SnBiSbTe4, sheet by r²SCAN (remark: doubtful) => electron affinity 4.29 eV
As2HgO6 (P-31m, #162) by PBE => calculated minimum direct energy gap 1.037 eV
anti-CdCl2-type cesium oxide (R-3m, #166), -1.2% isotropic strain within the (0001) plane by PBEsol => cell parameter a 4.075 angstrom, c-axis lattice parameter 20.94 angstrom, mass per unit volume 4.661 g/cm^3, mean nearest-neighbour distance 2.808 angstrom, shortest Cs–neighbor distance in the first coordination shell 2.808 angstrom, maximum first-shell bond length around cesium 2.808 angstrom; vs lab value: unstrained Cs2O (R-3m): density 4.68 g/cm³; unstrained Cs2O (anti-CdCl2 type, R-3m): a = 4.256, c = 18.99 Å (single crystal, single-crystal X-ray diffraction)
vacancy-ordered double perovskite Rb2TiCl6 (Fm-3m), on the lattice of K2TiCl6 by PBEsol => calculated minimum direct energy gap 2.096 eV
AlRhTi2 (P4/mmm, #123) by PBEsol => mean density of states in a window of roughly ±0.2 eV centred on EF 1.101 states/eV per atom, mean Fermi speed 2.828 10⁵ m/s
stannite copper manganese tin selenide (I-42m, #121), applied [001]–[100] shear of +3.6% by SevenNet-0 (machine-learned potential) => elastic strain energy 1.747 meV atom⁻¹, shear stress σs 0.639 GPa
In8Te2Se3S3 (Pm), +1.5% biaxial strain in the (001) plane, other dimensions held by PBE+D3(BJ) => mean nearest-neighbour distance 2.629 angstrom, shortest S–neighbor distance in the first coordination shell 2.542 angstrom, maximum first-shell bond length around sulfur 2.588 angstrom
WC-type NbN (P-6m2) by AM05 => stiffness matrix element C33 810.5 GPa, stiffness matrix element C44 231.9 GPa
ordered SnS1.5Te0.5 (C2, #5) by r²SCAN => cell parameter a 11.60 angstrom, cell length b 6.009 angstrom, c-axis lattice parameter 6.324 angstrom, mass per unit volume 3.958 g/cm^3, mean nearest-neighbour distance 2.473 angstrom, β (conventional cell) 118.6 °
beta-silver bismuth selenide by PBEsol => cell parameter a 4.133 angstrom, c-axis lattice parameter 19.28 angstrom, mass per unit volume 8.294 g/cm^3, mean nearest-neighbour distance 2.843 angstrom, shortest Se–neighbor distance in the first coordination shell 2.807 angstrom, maximum first-shell bond length around selenium 2.950 angstrom; vs lab value: a = 4.165, c = 19.793 Å (diffraction); AgBiSe2 (P-3m1): density 7.95 g/cm³ (300 K, X-ray density)
MgMnCo2Ag2 (P21/m), -2.25% uniaxial strain along [001], other dimensions held by SevenNet-l3i5 (machine-learned potential) => elastic strain energy 3.743 meV atom⁻¹, uniaxial stress σ (positive in tension) -3.817 GPa
AuPdZn2 (Fm-3m, #225) by PET-MAD-S 1.6 (machine-learned potential) => heat of formation -0.41 eV per atom